Simulation summary

Ga2ScN3 (P63mc); PET-OMat-S (machine-learned potential); bulk modulus K 149 GPa
Al2ClP (P3m1); rev-vdW-DF2; direction-averaged hole mass mh (harmonic mean) 1.345 m_0
Cd4S3Se (P3m1), under biaxial strain of -1.5% in the (0001) plane, other dimensions fixed; PBE; direction-averaged hole mass mh (harmonic mean) 0.318 m_0; E_strain 5.373 meV/atom; mean in-plane stress (negative in compression) -1.874 GPa
RuCo2NiSi8 (R3m), -3% uniaxial strain along [0001], other dimensions held; PBEsol; density of states N(E) averaged over approximately EF ± 0.4 eV 0.322 states/eV per atom
GeSi3 (C2/m); GFN1-xTB (tight binding); cell volume per atom 22.5 Å3/atom
rock-salt CsCl (Fm-3m); rSCAN; computed electronic band gap 5.44 eV [experiment: CsCl (Pm-3m): band gap = 8.3 eV]
FMnO3Se (P2_1/c); PBE+U; heat of formation -1.81 eV per atom
Si9Sn (I-4), keeping the GeSi9 lattice; PBEsol; minimum optical phonon frequency ω_min at the Γ point (imaginary modes negative) 117.4 cm⁻¹
C8Mo3Si5 (P3m1), (10-10)-plane biaxial strain: +2%; LDA; cell volume per atom 11.3 Å3/atom
GaAlP2 (P3m1), +1.6% uniaxial strain along [0001], other dimensions held; PBE; electron effective mass 0.29 m_0
Mo2S3Se (P3m1), sheared by +3.6% between the [11-20] and [0001] axes; GFN1-xTB (tight binding) (remark: doubtful: it relaxed to a cell whose proportions differ from the given one's by over 8%); electron effective mass 0.81 m_0
O2Zr (Pca2_1), (001)-plane biaxial strain: -1%; HSE06@PBE; computed lowest direct bandgap 5.972 eV [experiment: unstrained O2Zr (monoclinic, P21/c): smallest direct gap = 5.3 eV (electron energy loss spectroscopy)]